Calculated properties

With DFT-PBE, we obtain for K₂YTe₂F (Cmmm) a computed smallest direct gap of 1.368 eV.
Calculations on an isolated sheet of WMoS₃Se (in-plane uniaxial ε = +1.6%, ⊥ shortest lattice translation, other dimensions kept constant) with PBE0@PBE yield a computed smallest direct gap of 2.753 eV.
With HSE06@PBE, we obtain for SnSi₂O₆ (C222) (+1.6% (001) biaxial strain, out-of-plane dimension fixed) a computed smallest direct gap of 5.050 eV.
Calculations on wurtzite CuCl (P63mc) with DFT-HSE06 yield a computed smallest direct gap of 2.407 eV. In experiments on CuCl (F-43m), the band gap is 3.4 eV.
With DFT (LDA), we obtain for Cd₂ZnSTe₂ (Imm2) a computed smallest direct gap of 0.539 eV.
With DFT-r2SCAN, we obtain for zincblende MgTe a computed smallest direct gap of 3.106 eV. Experimentally, it has a band gap of 3.6 eV.
With r2SCAN0, we obtain for KNaI₂ (R3̄m) (+1.5% biaxial strain parallel to (0001)) a computed smallest direct gap of 5.818 eV.
Calculations on Ruddlesden-Popper Sr₂ZrO₄ with DFT-PBE yield a computed smallest direct gap of 3.341 eV.